Simulation summary

According to r²SCAN-L, Rh3Te4 (C2/m) (cell parameters taken from Ti3Te4) has a density of states within about 0.2 eV of the Fermi level of 0.393 states/eV per atom.
According to PBEsol, Ti4IrCo (P4/mmm) (+3.6% shear strain between [100] and [001]) has a mean distance to the nearest neighbour of 2.572 Å, a shortest distance from Ti to its first shell of neighbours of 2.514 Å and a longest distance from Ti to its first shell of neighbours of 3.325 Å.
According to PBEsol+SOC, Sr2RuCoO6 (C2/m) has a density of states within about 0.2 eV of the Fermi level of 0.968 states/eV per atom.
According to r²SCAN, TaSi2 (C2/m) (cell parameters taken from TaAs2) has a calculated band gap of 0.00 eV. When unstrained TaSi2 (P6422) is measured, the band gap is 0 eV (a metal, no gap).
At the rSCAN level, Hf3Zr2VN6 (P3m1) (remark: doubtful: it includes the strain energy of another functional's geometry) shows a formation energy of -1.76 eV per atom.
According to HSE06, YPd5Al2 (I4/mmm) (20 GPa) has a calculated band gap of 0.00 eV.
According to optB88-vdW, MgPbHg2Te4 (I-42m) has a formation energy of -0.35 eV per atom.
At the MS-B86bl level, AlB2Sb3 (P6_3mc) shows a density of states within about 0.4 eV of the Fermi level of 0.137 states/eV per atom.
According to HSE06, Mn2Ir4GaAl (P4/mmm) has a calculated band gap of 0.00 eV.
At the PBEsol level, BaK2GeSSe3 (P1) shows a hole mass (harmonic mean over directions) of 1.349 m_e.
According to LAK, Ba5Bi2OTe (P4/mmm) has a formation energy of -1.65 eV per atom.
At the BLYP level, LaPt4CuGa2 (C2/m) ((001) in-plane biaxial strain of +1.5%, no out-of-plane cell relaxation) shows a calculated band gap of 0.00 eV.
According to r²SCAN, Pb3Sn2HgS6 (C2/m) has a hole mass (harmonic mean over directions) of 0.163 m_e.
At the r²SCAN level, CuCoS2 (P6_3/mmc) (remark: doubtful) shows an electron effective mass of 0.50 electron masses.
According to HSE06, HfSn3S7Se (R3m) (-2.4% biaxial strain parallel to (0001)) has a strain normal to the (0001) plane of 1.068 %.
At the HSE06+D3 level, Ga8TeSe4S3 (P3m1) (2 GPa) shows a calculated band gap of 1.01 eV.
At the vdW-DF-C09 level, CsScH2P2O8 (P2_1/c) (uniaxially strained by +4.5% along [100], zero transverse strain) (remark: doubtful: the result may have an error that comes from the set-up or the analysis) shows an electron effective mass of 3.28 electron masses.
At the r²SCAN+rVV10 level, HfTaSeTe3 (Pm) (-2% biaxial strain parallel to (001)) shows a lattice constant a of 6.399 Å, a lattice constant b of 3.686 Å, a lattice constant c of 6.800 Å, a density of 8.501 g/cm³, a mean distance to the nearest neighbour of 2.708 Å and a shortest distance from Se to its first shell of neighbours of 2.618 Å.
At the HSE06+D3(BJ) level, C12H8Br2AuN4 (P-1) (at 10 GPa) shows a volume of 9.3 Å³ per atom.
At the HSE06 level, Ba2Cl3Br (P-3m1) shows a calculated band gap of 4.99 eV.
According to PBEsol, Ca2PdH4 (I4/mmm) has an elastic constant C13 of 29.26 GPa, an elastic constant C33 of 102.4 GPa, an elastic constant C44 of 26.95 GPa, a Poisson's ratio (Hill average) of 0.243, a longitudinal speed of sound in a polycrystal of 5.027 km/s and a transverse speed of sound in a polycrystal of 2.928 km/s.
At the HSE06 level, Na5CuAs2 (R-3m) shows a volume of 22.8 Å³ per atom.
At the r²SCAN level, In5Sb3S3 (Pmm2) shows an onset of strong absorption (10 per μm) of 1.908 eV, a reflectance at 589 nm of 31.81 %, a refractive index at 589 nm of 3.455, an extinction coefficient at 589 nm of 0.648, a refractive index at 193 nm of 1.087 and an extinction coefficient at 193 nm of 1.914.
At the HSE06 level, RbNiO6I (P312) (on the lattice of KNiO6I) shows a calculated band gap of 3.25 eV.
According to PBEsol, Mn2Nb5 (I4/mmm) (cell parameters taken from Ta2Nb5) has a calculated band gap of 0.00 eV.
According to r²SCAN, TaNb2N3 (Immm) has a lattice constant a of 3.111 Å, a lattice constant b of 4.401 Å, a lattice constant c of 9.431 Å, a density of 10.52 g/cm³, a mean distance to the nearest neighbour of 2.174 Å and a shortest distance from N to its first shell of neighbours of 2.141 Å.
According to BEEF-vdW, SiTe2 (I4/mcm) (1.5 GPa) has a calculated band gap of 0.00 eV.
According to r²SCAN, Y4SnAsS2 (P2/m) (cell parameters taken from Y4SnSbS2) has an elastic Debye temperature of 329.4 K.
According to vdW-DF2, HfSeBr2 (R3m) has a formation energy of -1.02 eV per atom.
According to PET-MAD-S 1.6 (machine-learned potential), Zr6RuRh (I4/mmm) has a volume of 20.4 Å³ per atom.
At the EAM (force field) level, Ta5Mo (P-3m1) shows a shear modulus (Hill average) of 75.11 GPa, a Young's modulus (Hill average) of 200.6 GPa, an elastic constant C11 of 312.4 GPa, an elastic constant C12 of 154.6 GPa, an elastic constant C13 of 142.2 GPa and an elastic constant C33 of 321.6 GPa.
At the PBEsol level, CrIrGa (P3m1) (remark: doubtful) shows a bulk modulus of 208 GPa.